| compound | space group | system | functional | remark | result | experiment |
|---|---|---|---|---|---|---|
| ordered ZrBr<sub>2.5</sub>Cl<sub>0.5</sub> | Amm2, no. 38 | - | rVV10 | - | density of states within about 0.4 eV of the Fermi energy 0.611 states/eV per atom; Voigt–Reuss–Hill shear modulus 9.07 GPa; VRH Young's modulus 22.45 GPa; polycrystalline Poisson's ratio ν (Hill average) 0.238 | - |
| α-Bi<sub>2</sub>SeO<sub>5</sub> | - | - | HSE06+D3(BJ) | - | volume 15.5 A^3/atom | volume 15.91 Å³/atom (293 K, diffraction) |
| MgBeSe<sub>2</sub> | Cm, no. 8 | - | r2SCAN | - | directionally averaged hole effective mass (harmonic mean) 0.517 m0; Voigt–Reuss–Hill shear modulus 29.54 GPa; VRH Young's modulus 76.63 GPa; polycrystalline Poisson's ratio ν (Hill average) 0.297; longitudinal sound velocity v<sub>l</sub> (polycrystalline) 5.248 km/s | - |
| B<sub>3</sub>N<sub>2</sub>As | I-4m2, no. 119 | ε_[110] = +0.75%, uniaxial | r2SCAN | - | frequency of the lowest Γ-point optical mode (negative values denote imaginary frequencies) 273.6 cm-1; average lattice thermal conductivity at 300 K 85.57 W/(m·K); lattice thermal conductivity κ<sub>⊥</sub> (normal to c) at 300 K 100.7 W/(m·K); average κ<sub>L</sub> at 300 K (isotopically pure) 88.91 W/(m·K) | - |
| AgIn<sub>2</sub>NiBi<sub>2</sub> | F222, no. 22 | - | PBEsol | - | density of states within about 0.4 eV of the Fermi energy 0.465 states/eV per atom | - |
| PtPO2F6 | Cmmm | - | PBEsol+SOC | - | net magnetic moment μ 0.08 μ_B/atom | - |
| NiAuBi<sub>2</sub> | P-3m1, no. 164 | lattice parameters set to NiAuSn<sub>2</sub> values | HSE06 | doubtful: differences from other cells or methods may come from unequal k-meshes, smearings or other settings; without LO-TO splitting | maximum zone-center phonon frequency (no LO-TO splitting) 215 cm-1 | - |
| InGa3S4Te2 | P1 | - | SCAN+rVV10 | - | directionally averaged hole effective mass (harmonic mean) 0.505 m0; mixing energy relative to Ga<sub>2</sub>S<sub>2</sub>Te and In<sub>2</sub>S<sub>2</sub>Te in the Cc structure -4.283 meV per atom | - |
| ZnIn<sub>3</sub>PTe<sub>4</sub> | P1, no. 1 | - | PBEsol | - | directionally averaged hole effective mass (harmonic mean) 0.175 m0 | - |
| PbSnSeTe | Amm2, no. 38 | (010) biaxial strain, ε = -1% | HSE12s | - | computed E<sub>g</sub>^dir 0.660 eV | - |
| TiNb<sub>5</sub> | Cmmm, no. 65 | - | HSE06 | - | Debye temperature Θ<sub>D</sub> from the average sound velocity 287.2 K | - |
| Ba<sub>2</sub>AlBiO<sub>6</sub> | Fm-3m, no. 225 | - | PBEsol+D3(BJ) | doubtful: it includes the strain energy of another functional's geometry | formation energy per atom -2.41 eV atom⁻¹ | - |